First-principles data

vdW-DF-cx run on iron(001) surface (Fm-3m), t_film = 3.4 Å finished: workfunction = 4.6 eV; vs measured: Fe (bcc, Im-3m): work function 4.68 eV (single crystal, (001) face)
DFT-PBEsol run on CdZnAl2Ga2O8 (Imm2) (remark: doubtful) finished: directional harmonic mean hole mass ⟨1/m_h*⟩⁻¹ = 1.000 mₑ
DFT-PBE run on tantalum carbide(11-20) surface (P63mc), t_film = 8.6 Å finished: workfunction = 4.3 eV; vs measured: TaC (Fm-3m): work function 4.38 eV
DFT-PBE run on WGeSi(001) surface (Cmcm), t_film = 4.6 Å finished: workfunction = 4.7 eV
DFT-PBEsol run on WMoGeSi3 (Cm), As atom occupying a Ge lattice site, doped with 16.7% arsenic finished: a-axis lattice constant = 8.548 Å, b lattice parameter = 3.224 Å, c = 6.462 Å, average of the 10 shortest interatomic distances from the doping site = 2.659 Å, relative change in mean atomic volume = 0.161 %
DFT-PBEsol run on Na4MoWO8 (F-43m) finished: bulk modulus = 55 GPa
DFT-PBE run on MnVInB2 (C2/m) (remark: doubtful) finished: heat of formation = -0.2 eV atom⁻¹
DFT-PBEsol run on ordered Si0.5Ge0.25Sn0.25 (R3m), Al atom occupying a Si lattice site (next to 1 Ge and 3 Sn), 1 of 14 replaced (remark: doubtful: it includes the strain energy of another functional's geometry) finished: energy of substitution = 0.5 eV
PET-OMAD-S (machine-learned potential) run on TiVGeSi3 (C2) finished: lowest q = 0 optical phonon frequency ν_opt (minus sign if imaginary) = 160.7 cm^-1
PET-OMat-S (machine-learned potential) run on Al2GaAs3 (Imm2) finished: V/N = 24 A^3/atom
DFT-PBE run on SnO2 (P3121), (0001) surface, 10.4 Å film finished: ionization potential = 7.3 eV; vs measured: SnO2 (P42/mnm): ionisation energy 8.6 eV
DFT-r2SCAN run on GeSi9C2 (P3m1) (remark: doubtful: it includes the strain energy of another functional's geometry) finished: heat of formation = 0.4 eV atom⁻¹
rVV10 run on GeSi5 (Cmc21), P atom occupying a Si lattice site (site 1 of 5), 1 of 30 replaced finished: calculated largest gap near E_F = 0.320 eV, calculated ε(lowest unoccupied) − ε(highest occupied) = 0.000 eV
DFT-PBEsol run on Li2AgAuO2 (Fmmm), neutral Ag vacancy, vs. pure elements, 36 atoms/cell finished: ΔE_f = 0.9 eV
DFT-r2SCAN run on chromium(III) selenide (R-3), neutral Cr vacancy (site 3 of 3), 30 atoms per supercell finished: average DOS within approximately ±0.4 eV of the Fermi level = 0.296 states/eV per atom, electron spin polarization in an energy window around E_F = 2.81 %, net magnetic moment of the simulation cell (spin only) = 0.741 μ_B, largest local spin magnetic moment μ_spin = 2.998 μ_B
DFT-PBEsol run on Hf3ZrC3N (R3m) finished: average DOS within approximately ±0.4 eV of the Fermi level = 0.164 states/eV per atom